Simulation summary

According to PBEsol, CsNa₂Se₄V (I4̄2m) has a G_Hill of 5.71 GPa, a modulus of elasticity (Hill average) of 15.64 GPa, a c11 of 38.79 GPa, a c12 of 18.06 GPa and a c13 of 11.30 GPa.

According to EAM (force field), Co4AgPd (P4/mmm) has a G_Hill of 54.71 GPa, a modulus of elasticity (Hill average) of 147.7 GPa, a c11 of 254.1 GPa, a c12 of 97.76 GPa, a c13 of 147.3 GPa and a c33 of 187.6 GPa.

At the optB88-vdW level, ordered LaInO₂I₁.₅Br₀.₅ (I4mm) shows a hole conductivity effective mass (directional harmonic mean) of 0.530 m₀.

According to GLLB-SC, CdPb₅SeTe₅ (P3m1) (ε_biax = -1.6% in the (0001) plane) has a hole conductivity effective mass (directional harmonic mean) of 0.214 m₀.

According to LDA, Co2C (Pnnm) (-0.8% uniaxial strain along [001]) has an average DOS within approximately ±0.2 eV of the Fermi level of 0.951 states/eV per atom.

At the r2SCAN level, ordered PbS₀.₂Se₀.₄Te₀.₄ (R3̄m) (R3̄m chemical order, 14% hetero-pairs) shows a volumetric mass density of 7.955 g/cm3, an average distance from each atom to its closest neighbor of 3.116 angstrom, an a of 4.441 angstrom and a unit-cell edge length c of 108.6 angstrom.

At the r2SCAN level, PbTi₃ (Pm3̄m) shows a volumetric mass density of 7.864 g/cm3, an average distance from each atom to its closest neighbor of 2.970 angstrom, an a of 4.200 angstrom and an average Ti-site bond length (12 nearest neighbors) of 2.970 angstrom.

At the BLYP level, CSi₃Sn₆ (I4̄m2) (remark: doubtful) shows an average DOS within approximately ±0.2 eV of the Fermi level of 0.183 states/eV per atom.

At the PBEsol level, HfTaNbWC4 (Cm) (-0.5% uniaxial strain along [001]) shows an average DOS within approximately ±0.2 eV of the Fermi level of 0.307 states/eV per atom, a strain energy Es of 0.433 meV per atom and a uniaxial stress (tension positive) of -2.517 GPa.

At the r²SCAN+rVV10 level, C₅FeSe₅ (C2/c) (under biaxial strain of +2% in the (100) plane, other dimensions fixed) shows an average distance from each atom to its closest neighbor of 1.692 angstrom, a min. C–1NN distance of 1.681 angstrom and a maximum first-shell bond length around carbon of 1.787 angstrom.

According to LDA, C₆H₅FN₂ (P1̄) has a CBM effective mass of 3.52 m₀.

According to r2SCAN, CaIn₄Ti₂ (I4/mmm) has a volume per atom of 22 Å³/atom.

At the r²SCAN-L level, AlIr₄Ti₅ (P4/mmm) shows a volume per atom of 15 Å³/atom.

According to TM, Cu₃W₁₃ (Amm2) (remark: doubtful: it includes the strain energy of another functional's geometry) has a ΔEf of 0.3 eV per atom.

According to PBEsol+U, double perovskite CrNbO₆Sr₂ (ferromagnetic) has a maximum site-projected spin moment of 2.398 Bohr magnetons.

At the LDA level, alpha-yttrium fluorosulfide shows a c33 of 201.3 GPa, a c44 of 67.77 GPa, a νH of 0.269, a longitudinal wave velocity of the polycrystalline aggregate of 6.537 km s⁻¹, a shear sound speed (polycrystalline) of 3.676 km s⁻¹ and a Debye temperature from elastic constants of 491.6 K.

According to MACE-MPA-0 (machine-learned potential), Bi₂GaIn₂P (I4̄m2) has a bulk modulus K of 44 GPa.

According to MACE-MPA-0 (machine-learned potential), ordered Sr₀.₅Ca₀.₅Pt₂Sb₂ (P4mm) (ε_biax = +4.5% in the (001) plane) has a strain energy Es of 18.50 meV per atom and an avg. in-plane stress (+ = tension) of 2.795 GPa.

At the rSCAN level, ZrGe2 (P6/mmm) shows a ΔEf of -0.1 eV per atom.

According to PET-OMat-S (machine-learned potential), Au₂IrPd₄Pt (I4/mmm) has a bulk modulus K of 177 GPa.

According to r²SCAN+D3(BJ), Bi₂S₂Te (R3m) has a volume per atom of 29 Å³/atom.

At the DD-RSH-CAM level, PdF2-type nickel fluoride (Pa3̄) (spin-parallel state) shows a theoretical band gap of 9.0 eV. As measured, NiF2 (P42/mnm) has a band gap of 9.0 eV.

At the GW (G0W0@HSE06) level, Bi₄Pt₄Ti₃ (I4̄2m) (under biaxial strain of +2% in the (100) plane, other dimensions fixed) shows a theoretical band gap of 0.6 eV.

At the r²SCAN+D3(BJ)-ATM level, C₄H₆N₄O₃S₂ (P1̄) (under 2 GPa) (remark: doubtful: the cell isn't fully relaxed) shows a volume per atom of 10 Å³/atom. When C4H6N4O3S2 (P-1) at ambient pressure is measured, the volume is 10.81 Å³/atom (100 K, diffraction).